Simulation summary

Crystal, Space group, System, Method, Remark, ΔH_f [eV per atom], measured
HfTiCN, R-3m, -, MACE-MPA-0 (machine-learned potential), -, -1.4, -
MnP-type RhGe, -, -, DFT (PBE), -, -0.5, "formation enthalpy -113.8 kJ/mol, or -0.5897 eV/atom (direct synthesis calorimetry)"
Si6GeC5, Pm, -, r2SCAN meta-GGA, doubtful: it includes the strain energy of another functional's geometry, 0.3, -
MnCuSrAs2, I-4m2, -, DFT (PBEsol), -, -0.5, -
CuTiSn, P63mc, -, PET-OMat-S (machine-learned potential), -, -0.2, -
CuPt-ordered Ga2PAs, -, -, MACE-MPA-0 (machine-learned potential), -, -0.4, -
Pt2Pd3Sr, Cmmm, -, MACE-MPA-0 (machine-learned potential), -, -0.5, -
Fe3Ni5, Amm2, -, DFT (PBEsol), -, 0.0, -
NiCoHfSi2, I-4m2, -, RPBE, doubtful: it includes the strain energy of another functional's geometry, -0.7, -
FeCo2Ni4, R-3m, -, MACE-MPA-0 (machine-learned potential), -, 0.0, -
SnGe3, C2/m, -, DFT (PBE), doubtful: it includes the strain energy of another functional's geometry, 0.1, -
Ta4ZrC5, R-3m, -, DFT (PBE), -, -0.7, -
NiRhAs, P4/nmm, -, DFT (PBE), doubtful: it includes the strain energy of another functional's geometry, -0.4, -
AlSc4YN6, Cm, -, MACE-MPA-0 (machine-learned potential), -, -1.7, -
rock-salt HfN, -, -, DFT (PBEsol), -, -2.0, formation enthalpy -369.3 kJ/mol (298 K)
Ag3Ca3Sb2As, P-62m, -, WC, -, -0.8, -
InGaAl2Sb4, P222, -, DFT (PBEsol), -, 0.0, -
NiPdGeSi, Pmn21, -, DFT (PBEsol), -, -0.5, -
In3NPAs, P3m1, -, DFT (PBE), -, 0.0, -
SbCrO3, R32, -, DFT (PBE), -, -1.4, -
RuSnSr2O6, I4/m, -, DFT (PBE), not the ground state, -2.0, -
CsTlPb2Br6, Pmn21, -, DFT (PBE), -, -1.2, -
ZrTaN, P4/nmm, -, PET-OMAD-S (machine-learned potential), -, -0.9, -
CuPd2Li, Fm-3m, -, DFT (PBEsol), -, -0.3, -
AgSr2O4, I4/mmm, -, vdW-DF, -, -1.8, -
Sn2InAlSr2, P63mc, -, LAK, doubtful: it includes the strain energy of another functional's geometry, -0.4, -
NbLaO4, I41/a, -, vdW-DF, -, -3.4, -
MnTi2B6, R-3m, -, r2SCAN+rVV10, doubtful, -0.8, -
BeMgO2, P3m1, -, DFT (PBEsol), -, -2.6, -
ZnCd2Te3, Imm2, -, optB88-vdW, doubtful: it includes the strain energy of another functional's geometry, -0.4, -
W4SeS7, R3m, "isolated sheet, 1-layer", PBE+D3(BJ), -, -0.8, -
SnZn2Na4GeO8, P-1, -, DFT-LDA, -, -2.0, -